First-principles data

Calculations on Na$_2$PbHgCl$_6$ in R3 (+1.5% strain along [1$\bar{1}$00], no Poisson relaxation) with DFT-PBEsol yield a lowest optical-branch frequency at the BZ center (negative for an imaginary mode) of 51.27 1/cm, an ε$_∞$ (isotropic average) of 3.872 and a mean long-wavelength refractive index of 1.968.
Calculations on ScRuNiAl in F$\bar{4}$3m with r2SCAN+rVV10 yield a D(E) averaged from about 0.2 eV below to about 0.2 eV above E$_F$ of 0.229 states/eV per atom and a mean Fermi velocity ⟨v$_F$⟩ of 3.866 10⁵ m/s.
With Stillinger-Weber (force field), we obtain for ZnCd$_2$Se$_3$ in P3m1 (-3% strain applied along the [0001] axis) a lowest optical-branch frequency at the BZ center (negative for an imaginary mode) of 34.91 1/cm.
Calculations on Co5Ge in P2/m with DFT-PBEsol (remark: doubtful: it relaxed to a cell whose proportions differ from the given one's by over 8%) yield a magnetization M of 1.01 μB per atom.
With hybrid DFT (HSE06), we obtain for WC-type MoC (+1% isotropic strain within the (0001) plane) a D(E) averaged from about 0.2 eV below to about 0.2 eV above E$_F$ of 0.160 states/eV per atom, a mean Fermi velocity ⟨v$_F$⟩ of 6.294 10⁵ m/s, an E(ε) − E(0) of 5.587 meV/atom and a mean in-plane normal stress in the tension-positive convention of 8.615 GPa.
In the lab, unstrained NbS2 (3-layer polytype, R3m) shows a highest zone-centre phonon of 450 cm⁻¹ (Raman spectroscopy). With HSE06+D3(BJ), we obtain for 3R-NbS$_2$ (applied [11$\bar{2}$0]–[0001] shear of +3%) (remark: without LO-TO splitting) a maximum zone-center phonon frequency (no LO-TO splitting) of 412 1/cm.
Calculations on RbMgAs$_3$O$_6$ in R3 with MACE-MPA-0 (machine-learned potential) yield a cell volume per atom of 20.4 Å³/atom.
With DFT (r2SCAN), we obtain for NbZn6Sn in P4/mmm (on the lattice of NbPd6Sn) a D(E) averaged from about 0.2 eV below to about 0.2 eV above E$_F$ of 0.344 states/eV per atom.